Computed values

WC gives HgBi3 [I4/mmm] a mean Fermi velocity of 9.879 10⁵ m/s. r2SCAN meta-GGA predicts that fcc palladium (-2% biaxial strain in the (001) plane) has a volume of 14.8 Å³/atom. In the lab, unstrained Pd (Fm-3m) shows a volume of 14.75 Å³/atom (diffraction). DFT (PBEsol) gives tetragonal γ-lithium aluminum oxide (-0.8% biaxial strain in the (001) plane) (remark: without LO-TO splitting) a highest zone-center phonon frequency of 835 cm-1. DFT (PBEsol) gives HfSi4C3Ge2 [I-4m2] a volume of 14.9 Å³/atom.